DFT results

Compound & Space group & System & Method & Remark & Result & experimental value \\
\hline
HNZr & Pnma & - & TASK & - & theoretical E$_{g}$ 1.26 eV & - \\
ordered W$_{0.8125}$Mo$_{0.1875}$ & Amm2 & - & r²SCAN & - & shear modulus 156 GPa; elastic modulus (E) 400 GPa & - \\
C$_{4}$Sc$_{3}$ & P4/mnc & - & r²SCAN & - & bulk modulus B 143 GPa & bulk modulus 144 GPa \\
CLa$_{2}$O$_{5}$ & Cmcm & (100) slab & r²SCAN & - & E$_{surf}$ 0.64 J/m² & - \\
B$_{4}$MnTh & Pbam & (041) slab & r²SCAN & - & E$_{surf}$ 2.05 J/m² & - \\
As$_{2}$BaO$_{6}$ & P-31m & temperature: 300 & Boltzmann equation in r2SCAN & - & lattice thermal conductivity (κ$_{xx}$ + κ$_{yy}$ + κ$_{zz}$)/3 at room temperature (r2SCAN, BTE) 11.04 W/m·K; lattice thermal conductivity along the least conductive direction at room temperature (r2SCAN) 5.33 W/m·K; κ$_{L}$,max/κ$_{L}$,min (r2SCAN, 300 K) 2.6; mean fractional phonon linewidth ⟨Γ/ω⟩ at room temperature from r²SCAN 1.0 %; off-diagonal share of the lattice thermal conductivity at room temperature from r2SCAN Boltzmann transport 2.19 % & - \\
Nb$_{4}$Ni$_{4}$O$_{24}$Sb$_{3}$Ta & P-1 & - & r2SCAN+U with the gap of HSE06, with independent particles & - & film extinction coefficient at 193 nm 1.17; index of refraction of the film at 193 nm 2.28 & - \\
Ho$_{5}$Si$_{3}$C & P6$_{3}$/mcm & - & r²SCAN & 4f moments left out & net spin moment 0.00 Bohr magnetons per atom & - \\
Bi$_{4}$Pb$_{7}$Se$_{2}$Te$_{11}$ & P-1 & temperature: 600, bands: hse06 & Boltzmann transport at a constant relaxation time (r2SCAN's bands fitted to HSE06's, with spin-orbit coupling) & - & thermopower of the undoped material at 600 K -282 μV/K & - \\
CaO$_{4}$V$_{2}$ & P-1 & - & r2SCAN+U & - & cell volume per atom 11.9 A^3/atom & CaO4V2 (Pnma): volume 10.54 Å³/atom (diffraction) \\
BeCaSi & P6$_{3}$/mmc & - & r2SCAN+rVV10 & - & net spin moment 0.00 Bohr magnetons per atom & - \\
Si$_{2}$W & Fddd & - & Boltzmann transport at a constant relaxation time (r2SCAN's bands fitted to HSE06's, with spin-orbit coupling) & - & p-type Fermi surface complexity factor N$_{v}$*K* at 10²⁰ cm⁻³ and 600 K 1.7 & - \\
BBiO$_{5}$Si & P3$_{1}$ & - & HSE06 & - & theoretical E$_{g}$ 5.21 eV & - \\
Cu$_{2}$DyGa$_{3}$ & P6/mmm & - & r²SCAN & - & resistivity ρ at 300 K 17.3 μΩ cm & - \\
GaN & Pm-3n & - & HSE06 & - & cell volume per atom 13.9 A^3/atom & GaN (P63mc): volume 11.52 Å³/atom (diffraction) \\
Mg$_{10}$N & R-3m & (0001) slab & r²SCAN & - & E$_{surf}$ 0.68 J/m² & - \\
cubic HfMo$_{2}$O$_{8}$ & P2$_{1}$3 & - & r²SCAN & - & density 4.31 g/cc; ΔE vs. competing phases -5 meV/atom; energy of cohesion 6.22 eV/atom & - \\
Ca$_{2}$HgSi & Fm-3m & - & r²SCAN & - & shear modulus 34 GPa; elastic modulus (E) 82 GPa & - \\
Se$_{3}$Sn$_{2}$ & Pnma & temperature: 300 & Boltzmann equation in r2SCAN+rVV10 & - & lattice thermal conductivity (κ$_{xx}$ + κ$_{yy}$ + κ$_{zz}$)/3 at room temperature (r2SCAN, BTE) 1.38 W/m·K; worst-direction phonon thermal conductivity k$_{ph}$ at room temperature (Boltzmann transport, r2SCAN) 0.48 W/m·K; lattice thermal conductivity anisotropy ratio κ$_{max}$/κ$_{min}$ at room temperature (BTE, r2SCAN) 6.30; r2SCAN Boltzmann-equation mean phonon linewidth relative to frequency at room temperature 2.41 %; off-diagonal share of the lattice thermal conductivity at room temperature from r2SCAN Boltzmann transport 10.39 % & - \\
As$_{4}$Ga$_{2}$HgSi & I-42m & temperature: 300, grain: 50 & Boltzmann equation in the hybrid HSE06 & - & average κ$_{L}$ at room temperature (HSE06, BTE) 8.34 W/m·K; smallest eigenvalue of κ$_{lat}$ (HSE06, phonon BTE, T = 300 K) 7.50 W/m·K; HSE06 Boltzmann-transport lattice thermal conductivity anisotropy (highest/lowest direction) at room temperature 1.17; mean frequency-normalised phonon linewidth at room temperature from HSE06 Boltzmann transport 0.84 %; ratio of coherences' conductivity κ$_{C}$ to total lattice thermal conductivity at room temperature (Boltzmann equation, HSE06) 0.88 %; κ$_{l}$,avg (HSE06, T = 300 K, grain size 50 nm) 3.1 W/m·K & - \\
La4O4Se2S & Amm2 & - & HSE06 & - & κ$_{L}$ along a at room temperature (HSE06, BTE) 3.87 W/m·K; lattice contribution to the thermal conductivity along b at room temperature (Boltzmann transport, HSE06 hybrid functional) 5.19 W/m·K; BTE-predicted c-direction phonon thermal conductivity κ$_{ph}$ at room temperature in HSE06 2.03 W/m·K; mean free path above which phonons carry half of the heat at room temperature (Boltzmann transport, HSE06) 12.1 nm; isotopically pure mean κ$_{L}$ at room temperature (HSE06, BTE) 3.72 W/m·K; proportion of heat-carrying phonon scattering due to 4-phonon interactions at room temperature (Peierls-Boltzmann equation, HSE06 hybrid functional) 7.2 % & - \\
Mg$_{3}$Sb$_{2}$ & I-42d & temperature: 900, bands: hse06, carriers: holes, doping: 19 & strained cells' levels (r2SCAN, without spin-orbit coupling) & - & DP constant for holes 1.7 eV & - \\
As$_{2}$BaMn$_{2}$ & I4/mmm & (001) slab & r²SCAN & may be polar & E$_{surf}$ 1.25 J/m² & - \\
AgAlGaKO$_{4}$ & P2$_{1}$ & - & r2SCAN+rVV10 & - & bulk modulus B 77 GPa & - \\
hexagonal NiTe & - & - & G₀W₀@r2SCAN & - & τ$_{e}$ at 2 eV (G₀W₀) 2.9 fs; G0W0 electron inelastic mean free path at 2 eV 1.5 nm; G0W0 electron inelastic mean free path at 5 eV 2.6 nm; G0W0 hole lifetime at 2 eV 3.4 fs; G0W0 hole inelastic mean free path at 2 eV 0.3 nm & - \\
BaLu$_{2}$O$_{5}$Pd & Pnma & - & r²SCAN & - & bulk modulus B 126 GPa & - \\
Mg3Zr9C2N10 & P-3m1 & wavelength: 555, thickness: 200 & PBEsol & - & CIELAB yellow-blue coordinate b* -22; CIELAB chroma 22; solar absorptance α$_{s}$ (flat surface) 54 %; visible light transmittance of a film 200 nm thick 12 %; width of the hyperbolic energy window 0.00 eV; reflectance difference between polarizations at 555 nm 0 points & - \\
O$_{2}$TeY$_{2}$ & C2/c & - & r²SCAN & - & density 5.77 g/cc; ΔE vs. competing phases -110 meV/atom; energy of cohesion 6.50 eV/atom & - \\
BiNb$_{6}$ & P4/nmm & (001) slab & r²SCAN & - & electron work function 4.05 eV & - \\
Na5LiB6O12 & C2 & (11-1) surface & r²SCAN & - & E$_{surf}$ 0.41 J/m² & - \\
BeLiSb & P6$_{3}$mc & carriers: holes, per-atom: 0.1 & r²SCAN & - & r2SCAN-calculated critical temperature for superconductivity at a hole doping level of 0.1 per atom 0.3 K; superconducting critical temperature T$_{c}$ at a hole doping of 0.1 per atom (anisotropic theory, r2SCAN) 0.2 K; electron-phonon coupling strength calculated with r2SCAN at a hole concentration of 0.1 per atom 0.33; r2SCAN ω$_{ln}$ for hole doping of 0.1 per atom 26.7 meV & - \\
Ag$_{3}$Sn & Pm-3m & - & r2SCAN+rVV10 & - & shear modulus 26 GPa; elastic modulus (E) 71 GPa & Ag3Sn (Pmmn): Young's modulus 75 GPa (nanoindentation) \\